[PET-MAD-S 1.6 (machine-learned potential)] Ti2WSi2 [P4/mbm]: V/N = 14.6 Å^3/atom
[GGA-PBEsol] Li2MgZrSe2S2 [P2/m]: V/N = 18.7 Å^3/atom
[GGA-PBEsol] Li9SiGe2 [Immm] (remark: doubtful): V/N = 14.8 Å^3/atom
[GGA-PBEsol] ordered Hf0.6Ti0.4N [I4/mmm]: V/N = 10.7 Å^3/atom
[r²SCAN] MgLaInSiO6 [I-4]: V/N = 10.5 Å^3/atom
[r²SCAN] Co2Pd4Ni5 [C2/m]: V/N = 12.3 Å^3/atom
[PET-OMAD-S (machine-learned potential)] ZrTiSn [P4/nmm]: V/N = 20.4 Å^3/atom
[DFT-LDA] YAgTeS [Cmm2]: V/N = 23.5 Å^3/atom
[HSE] Hf2Zr4PtAu3Ni2Al6 [Cm]: V/N = 17.4 Å^3/atom
[rigid-ion Morse (force field)] SiO2 [Ibam]: V/N = 12.1 Å^3/atom; vs experiment: SiO2 (P3121): volume = 12.58 Å³/atom (diffraction)
[MACE-MPA-0 (machine-learned potential)] Ca2ZnNSb [P21/m]: V/N = 21.9 Å^3/atom
[PET-OMat-S (machine-learned potential)] RuNi4 [I4/m]: V/N = 11.3 Å^3/atom
[GGA-PBEsol] In3P2As [Cc]: V/N = 26.2 Å^3/atom
[r²SCAN] Y4SeS3Te2 [C2]: V/N = 30.8 Å^3/atom
[r²SCAN] Ba2CdP2 [Ibam]: V/N = 30.8 Å^3/atom
[r²SCAN] VWIr2 [Imma]: V/N = 14.4 Å^3/atom
[r²SCAN+D3(BJ)] Zr3GeO [Cmcm]: V/N = 16.6 Å^3/atom
[PET-OMat-S (machine-learned potential)] Sc2PtRh7In6 [Pm]: V/N = 17.0 Å^3/atom
[PET-OMat-S (machine-learned potential)] Er2Ru3AuSn2 [P-4m2]: V/N = 18.5 Å^3/atom
[MACE-MPA-0+D3(BJ) (machine-learned potential)] RuAgAuO5 [Imm2]: V/N = 14.7 Å^3/atom
[MACE-MPA-0 (machine-learned potential)] Fe3PtNi4 [P-1]: V/N = 12.0 Å^3/atom
[GGA-PBEsol] ErAgSi [P-62m]: V/N = 19.2 Å^3/atom
[PET-OMat-S (machine-learned potential)] Sc4Zn [I4/mmm]: V/N = 22.5 Å^3/atom
[SevenNet-l3i5 (machine-learned potential)] Ag4Sn [I4/m]: V/N = 19.2 Å^3/atom
[r²SCAN] FrCs3H4O4 [P1]: V/N = 18.9 Å^3/atom
[PET-OMat-S (machine-learned potential)] In3Ga2As2Sb3 [R3m]: V/N = 31.2 Å^3/atom
[r²SCAN] CsRbBr2F12 [R-3m]: V/N = 17.3 Å^3/atom
[PET-OMat-S (machine-learned potential)] SrNi2Si [Pmmn]: V/N = 18.6 Å^3/atom
[GGA-PBEsol] Ni2ZrGe2 [I4/mmm]: V/N = 14.4 Å^3/atom
[MACE-MPA-0 (machine-learned potential)] Nb3Al2C [P4132]: V/N = 15.1 Å^3/atom
[r²SCAN] Sc3Pd2Al3Ga [P-6]: V/N = 17.7 Å^3/atom
[GGA-PBEsol] SrCa2Cr3Ni3P6 [F222]: V/N = 15.7 Å^3/atom